First-principles data

- NaBiSTe (space group No. 160): hybrid DFT (HSE06) theoretical VBM–CBM gap 1.99 eV
- CaLaPtCu (space group Amm2): HSE12s electronic DOS in a window of about ±0.2 eV centered on the Fermi energy 0.582 states/eV per atom, average Fermi velocity 4.061 10⁵ m/s
- AlIn₂Te₂S₂ (space group No. 8): BEEF-vdW electronic DOS in a window of about ±0.2 eV centered on the Fermi energy 0.293 states/eV per atom
- Sc₃InO₄Cl₂Br₂ (space group No. 42): MACE-MPA-0+D3(BJ) (machine-learned potential) G_H 25.16 GPa, VRH Young's modulus 60.07 GPa, maximum zone-centre vibrational frequency of the computational cell 608.0 cm-1, mixing energy relative to Sc₂O₂ClBr and In₂O₂ClBr in the Pmm2 structure 16.10 meV per atom, Poisson's ratio (Voigt–Reuss–Hill average) 0.194
- BePbSn₂Te₄ (space group No. 10): PET-OMAD-S (machine-learned potential) lowest ω_opt(Γ) (< 0 if imaginary) -163.1 cm-1
- Sc₄La₃BiO₁₂ (space group No. 1), +2% biaxial strain in the (001) plane: DFT (r2SCAN) total (electronic + ionic) dielectric constant 41.1
- WZ InP, +4.5% shear strain between [11-20] and [0001]: hybrid DFT (HSE06) theoretical VBM–CBM gap 1.34 eV [observed: InP (P63mc): band gap 1.42 eV (nanostructure, 300 K, photoluminescence)]
- NaCuC₂ (space group No. 123): hybrid DFT (HSE06) formation energy 0.29 eV atom⁻¹
- Ba₄CdTe₅ (space group No. 139): hybrid DFT (HSE06) mass density 5.258 g/cc, average distance from each atom to its closest neighbor 3.283 Å, length of lattice vector a 4.914 Å, unit-cell parameter c 33.99 Å, mean distance d_avg of the 6 nearest atoms from the Cd site 3.337 Å
- CoCuIn₂ (space group No. 44): MACE-MPA-0 (machine-learned potential) bulk modulus 79 GPa
- V3RuN (space group Pm-3m): hybrid DFT (HSE06) (remark: doubtful: it includes the strain energy of another functional's geometry) formation energy -0.64 eV atom⁻¹
- ZrWSe₃Te (space group No. 156), at 4 GPa: r2SCAN+rVV10 (remark: without LO-TO splitting) highest Γ-point phonon frequency 302 cm-1
- Sb₂ScAlO₆ (space group No. 160): DFT (r2SCAN) one-third of the trace of the high-frequency dielectric tensor 4.525, zero-frequency electronic refractive index (directional average) 2.127, birefringence (n_e − n_o) -0.097
- RbCsZn₂AsP (space group No. 12): DFT (PBEsol) (remark: doubtful) electron band mass 0.09 m₀
- CdHg₂SeTe₂ (space group No. 156): DFT (LDA) bulk modulus 48 GPa
- Ta₂Nb₂Pt (space group No. 8), +2.4% uniaxial strain along [010]: DFT (PBEsol) average volume per atom 17.1 Å³/atom